As measured, HfB2 (P6/mmm) has a volume of 9.90 Å³/atom (diffraction). With DFT-LDA, we obtain for AlB2-type HfB2 (P6/mmm) a volume of 9.6 Å³ per atom. Calculations on AgAl3 (I4/mmm, No. 139) with DFT (PBEsol) yield a volume of 16.4 Å³ per atom. Calculations on Pd2AuSbSn (P3m1, No. 156) with DFT (PBEsol) yield a volume of 19.4 Å³ per atom. Experimentally, ZrC (Fm-3m) at ambient pressure has a volume of 12.98 Å³/atom (298 K, diffraction). Calculations on rock-salt zirconium monocarbide (under an applied pressure of 6 GPa) with DFT (PBE) yield a volume of 12.7 Å³ per atom. With DFT (PBEsol), we obtain for LiZn3 (P63/mmc, No. 194) a volume of 13.5 Å³ per atom. As measured, Na3Sb (P63/mmc) has a volume of 29.48 Å³/atom (diffraction). Calculations on hexagonal sodium antimonide (P63/mmc, No. 194) with r2SCAN meta-GGA yield a volume of 29.0 Å³ per atom. Calculations on WMoGeSi (Pmm2) with DFT-LDA yield a volume of 14.8 Å³ per atom. With r2SCAN meta-GGA, we obtain for L10 NiCu (P4/mmm, No. 123) a volume of 10.9 Å³ per atom. With DFT (PBE), we obtain for Ti2CN (R3m) a volume of 12.6 Å³ per atom. Experiment gives InP (F-43m) a volume of 25.41 Å³/atom (diffraction). Calculations on indium(III) phosphide (InP) with DFT-LDA yield a volume of 24.6 Å³ per atom. Calculations on CuAg3I4 (P-43m, No. 215) with PET-OMAD-S (machine-learned potential) yield a volume of 31.8 Å³ per atom. With DFT (PBEsol), we obtain for Li3AuO (Pm-3m, No. 221) a volume of 11.9 Å³ per atom. With r2SCAN meta-GGA, we obtain for zinc-blende BeS (F-43m) (+1.6% uniaxial strain along [111]) a volume of 14.6 Å³ per atom. With DFT (PBEsol), we obtain for ordered BeTe0.25Se0.75 (P-43m, No. 215) a volume of 18.2 Å³ per atom. Experimentally, LaMg2 (Fd-3m) has a volume of 28.49 Å³/atom (295 K, diffraction). With DFT (PBEsol), we obtain for cubic Laves phase LaMg2 a volume of 27.3 Å³ per atom. When Ga2S3 (Cc) is measured, the volume is 21.34 Å³/atom (294 K, diffraction). Calculations on Ga2S3 (R-3c) with DFT (PBEsol) yield a volume of 18.0 Å³ per atom. Experimentally, unstrained LuS (Fm-3m) has a volume of 19.21 Å³/atom (diffraction). Calculations on rock-salt lutetium monosulfide (Fm-3m, No. 225) (+0.75% biaxial strain parallel to (001)) with r2SCAN meta-GGA yield a volume of 19.5 Å³ per atom. Experimentally, unstrained MgO (Fm-3m) has a volume of 9.31 Å³/atom (296 K, diffraction). Calculations on magnesia (MgO) (-1.2% biaxial strain parallel to (111)) with LAK yield a volume of 9.1 Å³ per atom. Calculations on B2 CoAl (Pm-3m) with DFT-LDA yield a volume of 10.8 Å³ per atom. Experimentally, unstrained MgPd (Pm-3m) has a volume of 15.19 Å³/atom (diffraction). With PET-OMAD-S (machine-learned potential), we obtain for CsCl-type MgPd (Pm-3m, No. 221) (-1% biaxial strain parallel to (001)) a volume of 15.6 Å³ per atom. Calculations on K4H3I (Pm-3m, No. 221) with AM05 yield a volume of 33.2 Å³ per atom. With PET-MAD-S 1.6 (machine-learned potential), we obtain for rubidium azide (RbN3) (P4/mmm, No. 123) (-1.5% biaxial strain parallel to (100)) a volume of 19.3 Å³ per atom. Calculations on RuAgPt2 (P3m1) with vdW-DF2 yield a volume of 17.4 Å³ per atom. As measured, unstrained NbSiAs (P4/nmm) has a volume of 16.04 Å³/atom (diffraction). Calculations on NbSiAs (P4/nmm, No. 129) (+2% biaxial strain parallel to (001)) with r2SCAN meta-GGA yield a volume of 16.7 Å³ per atom.